1. defect chalcopyrite CdAl2Se4 [I-4], +2.4% biaxial strain in the (001) plane, other dimensions held: DFT-PBEsol calculated VBM–CBM gap 1.89 eV; vs experimental value: unstrained CdAl2Se4 (I-4): band gap 3.08 eV (13 K, optical energy gap)
2. ScNbS4 [I-4, tetragonal]: MACE-MPA-0 (machine-learned potential) formation enthalpy -1.06 eV atom⁻¹
3. Cu2PbTiO4 [I-4m2, tetragonal]: MACE-MPA-0 (machine-learned potential) (remark: without LO-TO splitting) top zone-centre optical mode 485 cm-1
4. Cd2PbSSe2 [I-4m2]: DFT (LDA) electron effective mass 0.24 mₑ
5. Nb2Mo2CN3 [P2/m], +2% uniaxial strain along [010]: DFT-PBE lattice parameter a 5.097 angstrom, unit-cell edge length b 3.019 angstrom, c 5.487 angstrom, volumetric mass density 8.491 g/cm^3, nearest-neighbor distance averaged over all atoms 2.182 angstrom, shortest C–X distance (X in the first shell) 2.180 angstrom
6. B2 NiAl [Pm-3m, cubic]: optB88-vdW (remark: without LO-TO splitting) top zone-centre optical mode 260 cm-1
7. Sc2InAl2N5 [I4/mmm, tetragonal]: DFT-PBEsol cell volume per atom 10.5 A^3/atom
8. BN [Fmm2, orthorhombic], +2.4% biaxial strain in the (010) plane, other dimensions held: rev-vdW-DF2 lowest zone-center optical phonon frequency (negative if imaginary) 750.9 cm-1